- Ti₅HfC₃N₃ (Pm, #6), +1.5% [001]/[010] shear strain: GFN1-xTB (tight binding) strain energy per atom 0.803 meV/atom, tangential stress 1.742 GPa
- InEuF₅ (P2₁2₁2₁, #19): PBE+U a-axis length 4.886 Å, b 7.188 Å, unit-cell parameter c 12.58 Å
- orthorhombic lutetium chromite, (001) biaxial strain, ε = +3%: HSE06 hybrid DFT (remark: not the ground state) largest local spin magnetic moment μ_spin 2.442 μB [measured: unstrained LuCrO3 (Pnma): ordered moment 2.51 μB (for Cr, 4.2 K)]
- Sn₄PbTe₅ (I4/mmm, #139): r2SCAN meta-GGA theoretical E_g 0.30 eV
- Si5C3Ge2 (Cm), +1.2% uniaxial strain along [001]: GFN1-xTB (tight binding) (remark: doubtful: this method may have relaxed the cell to another structure than the given one) density of states within about 0.2 eV of the Fermi energy 0.263 states/eV per atom, strain energy per atom 0.880 meV/atom, tension-positive uniaxial stress 1.741 GPa
- CeBrCl₂ (Pm, #6): revPBE total magnetic moment per atom 0.25 μB per atom
- Co9S8 (Fm-3m), -1% biaxial strain in the (001) plane: r2SCAN meta-GGA V/N 13.3 A^3/atom [measured: unstrained Co9S8 (Fm-3m): volume 14.39 Å³/atom (diffraction)]
- GaIn₄P₄As (Cm, #8), (001) biaxial strain, ε = -1%: HSE06@PBE (remark: doubtful: the k-mesh, or the interpolation on it, may be too coarse) theoretical E_g (direct) 1.204 eV
- ZnCdSi₂O₆ (R3, #146), under uniaxial strain of -1.5% in the [11̄00] direction: PET-OMAD-S (machine-learned potential) V/N 9.7 A^3/atom
- In5Sc3N8 (Cmm2), -1.5% biaxial strain in the (010) plane: CHGNet 0.3.0+D3(BJ) (machine-learned potential) strain energy per atom 2.448 meV/atom, mean in-plane stress (negative in compression) -1.588 GPa
- CaCdAsI (Pmm2), on the lattice of CaMgAsI: TASK theoretical E_g 2.29 eV
- hafnium titanate (Pmc2₁, #26), (100) biaxial strain, ε = +1.5%: PET-OMAD-S (machine-learned potential) strain energy per atom 3.796 meV/atom, mean in-plane stress (negative in compression) 2.506 GPa
- Cd₆S₄TeSe (R3, #146): PBE+D3 theoretical E_g (direct) 0.886 eV
- CuPt-ordered In₂PAs, (0001) biaxial strain, ε = +1%: PET-OMat-S (machine-learned potential) strain energy per atom 2.063 meV/atom, mean in-plane stress (negative in compression) 1.142 GPa
- Mg₇HgTe₈ (Pm, #6): r²SCAN+D4 (remark: doubtful: it includes the strain energy of another functional's geometry) E_f -0.94 eV per atom
- MoWTaN₃ (R3, #146), (0001) biaxial strain, ε = -1.5%: r2SCAN meta-GGA density of states within about 0.2 eV of the Fermi energy 0.461 states/eV per atom, strain energy per atom 10.71 meV/atom, mean in-plane stress (negative in compression) -11.40 GPa
- Al4Te2SeS (P3m1): PBE+D3(BJ) a-axis length 3.856 Å, unit-cell parameter c 16.52 Å, crystal density 3.701 g/cc, mean nearest-neighbour distance 2.518 Å, minimum distance from Se to its nearest neighbors 2.490 Å, first-shell Se bond distance (max.) 2.490 Å
- CuAu-I AlGaAs₂, under uniaxial strain of -3% in the [100] direction: GFN1-xTB (tight binding) strain energy per atom 5.524 meV/atom, tension-positive uniaxial stress -2.663 GPa
- TiHfSrBaO₆ (F4̄3m, #216), (001) biaxial strain, ε = -1.5%: DFT (PBEsol) lowest optical phonon frequency at Γ (imaginary shown as negative) -110.6 cm^-1, average high-frequency dielectric constant 5.371, mean long-wavelength refractive index 2.318, optical anisotropy Δn (n_e − n_o) -0.017
- Al₄In₂NP₅ (Cm, #8), under uniaxial strain of +0.75% in the [100] direction: PET-OMat-S (machine-learned potential) V/N 20.7 A^3/atom
- manganese selenophosphate (R3̄, #148), under 2 GPa: rev-vdW-DF2 V/N 21.5 A^3/atom
- Sc₂Ge₂S₅ (P3̄m1, #164): r2SCAN meta-GGA (remark: doubtful: it includes the strain energy of another functional's geometry) E_f -1.26 eV per atom
- Ti₂CaBaO₆ (P4/mmm, #123), uniaxial [110] strain of +1%, laterally clamped: DFT (PBEsol) (remark: doubtful) directionally averaged hole effective mass (harmonic mean) 1.176 m_e
- In5Al3P7As (Cm), -1.5% biaxial strain in the (001) plane: vdW-DF-C09 theoretical E_g 1.33 eV